DFT results

Crystal, Symmetry, System, Theory, Remark, Result, measured
PbSr3O4, Pm-3m, -, WC, doubtful: it includes the strain energy of another functional's geometry, energy of mixing from SrO and PbO in the Fm-3m structure -36.77 meV/atom, -
InCrHf2(110) slab, P4/mmm, 11.5-Å-thick slab, HSE, -, density of states within about 0.2 eV of the Fermi level 0.405 states/eV per atom; spin polarisation near the Fermi level -12.07 %; largest spin moment on one atom 3.382 μB, -
PbGe2F6(010) slab, C2/m, 10.4-Å-thick slab, DFT-LDA, -, ionization energy 6.2 eV, -
Ga4NiCa, Pmma, -, GGA-PBEsol, -, density of states within about 0.4 eV of the Fermi level 0.319 states/eV per atom, -
PdPtTe3S, -, free-standing 2D crystal, vdW-DF-cx, -, density of states within about 0.4 eV of the Fermi level 0.479 states/eV per atom, -
CdP2, Pna21, "Ni substitutional on P (site 2 of 2), 1-in-16 replacement", r2SCAN+rVV10, -, computed gap between filled and empty levels 0.000 eV, -
TiHf2N2, C2/m, "C substitutional on N (next to 5 Hf and 1 Ti), 1-in-12 replacement", r²SCAN, -, lattice constant a 10.07 Å; lattice constant b 4.619 Å; lattice constant c 6.169 Å; mean distance from the doped site to its 6 nearest neighbours 2.235 Å; change in volume per atom 0.665 %, -
In2Cu, I41/acd, -, r2SCAN+SOC, -, density of states within about 0.4 eV of the Fermi level 0.283 states/eV per atom, -
CoRh2LaB, P2/m, "Zn substitutional on Co, 1-in-6 replacement", GGA-PBEsol, -, density of states within about 0.4 eV of the Fermi level 0.541 states/eV per atom; spin polarisation near the Fermi level -30.00 %; net spin moment of the cell 1.731 μB; largest spin moment on one atom 0.464 μB, -
La2Se3(0001) slab, R-3c, 9.8-Å-thick slab, MS0, doubtful: it includes the strain energy of another functional's geometry, surface energy 0.3 J/m2, -
HgSe, Cmc21, -, MACE-MPA-0 (machine-learned potential), -, shear modulus (Hill average) 12.58 GPa; Young's modulus (Hill average) 34.14 GPa; elastic constant C11 57.70 GPa; elastic constant C12 35.45 GPa; elastic constant C13 26.50 GPa; elastic constant C33 66.17 GPa, HgSe (F-43m): shear modulus 14.8 GPa (isotropic average of measured elastic constants)
CuInSn2, P4/mmm, "(110) surface, 4.5 Å film", GGA-PBEsol, -, work function 4.4 eV, -